Simulation summary

- Ni₄Pd₂Co₃Fe₃ [Cm], uniaxially strained by +3.6% along [100]: EAM (force field) volume per atom 12.0 Å³/atom
- LiFe6P4 [P-6m2]: DFT-r2SCAN (remark: doubtful) volume per atom 11.7 Å³/atom
- CuZn₂ [Fd3̄m]: DFT-PBE volume per atom 14.0 Å³/atom
- InSbSeTe₂ [R3m]: DFT (LDA) volume per atom 28.6 Å³/atom
- SnSi3O8 [Cmmm], -1.2% uniaxial strain along [100]: SCAN volume per atom 8.7 Å³/atom
- Tc₂ThSi₂ [I4/mmm]: optB86b-vdW volume per atom 17.7 Å³/atom
- ordered Ga₀.₅Al₀.₅Sb [F4̄3m]: MACE-MPA-0 (machine-learned potential) volume per atom 29.9 Å³/atom
- Ir₃LaGe₂ [P6/mmm], uniaxially strained by +1.5% along [11̄00]: MACE-MPA-0 (machine-learned potential) volume per atom 18.1 Å³/atom
- ordered Hf₀.₅Zr₀.₅SiO₄ [I4̄m2], biaxial ε_∥ = +1%, (110) plane: DFT-PBEsol volume per atom 10.9 Å³/atom
- Ag2PbGeTe4 [Ama2], -0.8% biaxial strain in the (001) plane: TPSS volume per atom 31.0 Å³/atom
- δ′-Ti₂N [I4₁/amd], biaxial ε_∥ = +1.5%, (001) plane: AM05 volume per atom 12.6 Å³/atom [measured: unstrained Ti2N (I41/amd): volume 12.58 Å³/atom (diffraction)]
- wurtzite CdTe [P6₃mc]: DFT-PBE volume per atom 36.3 Å³/atom [measured: CdTe (F-43m): volume 34.01 Å³/atom (diffraction)]
- ScGaN2 [R-3m], +1% biaxial strain in the (10-10) plane: optB88-vdW volume per atom 10.8 Å³/atom
- TaBiBa₂O₆ [P4/mmm], at p = 5 GPa: DFT-PBEsol volume per atom 15.1 Å³/atom
- Ti₄N₄SO [Cm]: MACE-MPA-0+D3(BJ) (machine-learned potential) volume per atom 16.7 Å³/atom
- LuLaO₃ [P3m1]: MACE-MPA-0+D3(BJ) (machine-learned potential) volume per atom 14.3 Å³/atom